According to rev-vdW-DF2, SrPbBr4 [P4/nmm] (external pressure of 8 GPa) has a calculated smallest direct gap of 2.039 eV.
According to CHGNet 0.3.0 (machine-learned potential), a sheet of GeSe2 (+3.2% biaxial strain in its plane) has an energy relative to the unstrained cell of 4.748 meV/atom and a mean in-plane stress, positive in tension of 0.471 N/m.
At the r²SCAN level, Sr2RhO4 [I4/mmm] shows a density of states within about 0.2 eV of the Fermi level of 0.302 states/eV per atom, a spin polarisation near the Fermi level of -86.74 % and a largest spin moment on one atom of 0.728 μB.
According to r²SCAN, ScAl4BN6 [P3m1] has a calculated smallest direct gap of 2.784 eV.
At the PBE+U level, Rb2Co6O7 [Pnnm] shows a volume of 13.9 Å³/atom.
According to GGA-PBEsol, CdBe5Sb4 [P-42m] has a volume of 20.6 Å³/atom.
According to optB86b-vdW, HfTiTaN3 [P3m1] (remark: doubtful: it includes the strain energy of another functional's geometry) has a formation energy of -1.67 eV/atom.
At the rigid-ion Morse (force field) level, Sc2O3 [R-3c] ([0001] axis strained uniaxially by -2%) shows a volume of 11.7 Å³/atom. In experiments on unstrained Sc2O3 (Ia-3), the volume is 11.92 Å³/atom (diffraction).
According to Tersoff (force field), wurtzite GaN (remark: without LO-TO splitting) has a highest zone-center phonon of 788 cm-1. Experimentally, it has a highest zone-centre phonon of 692 cm⁻¹ (300 K, inelastic x-ray scattering).
According to GGA-PBEsol, NbC [P63/mmc] (remark: doubtful) has a mean Fermi velocity of 4.334 10⁵ m/s.
According to GGA-PBEsol, Ga2AlN3 [P63mc] (-3% biaxial strain parallel to (10-10)) has an electron effective mass of 0.23 m_e.
According to PET-OMat-S (machine-learned potential), ordered ZnS0.5Se0.5 [P3m1] ([11-20] axis strained uniaxially by +0.75%) has a lowest optical phonon at the zone centre (negative if imaginary) of 62.24 cm⁻¹.
At the LAK level, Ca2TiSiO6 [P4/mmm] (remark: doubtful) shows a hole mass (harmonic mean over directions) of 1.142 m_e.
At the r²SCAN level, rutile MgF2 (-0.8% biaxial strain parallel to (001)) shows a calculated smallest direct gap of 7.852 eV. When unstrained MgF2 (P42/mnm) is measured, the band gap is 12.4 eV (reflectance).
According to PET-OMAD-S (machine-learned potential), LuTaO4 [P2/c] (+3% biaxial strain parallel to (001)) has a volume of 12.9 Å³/atom. When unstrained LuTaO4 (P2/c) is measured, the volume is 11.92 Å³/atom (diffraction).
According to GGA-PBEsol, ordered HgS0.5Se0.5 [P63mc] has a volume of 27.2 Å³/atom.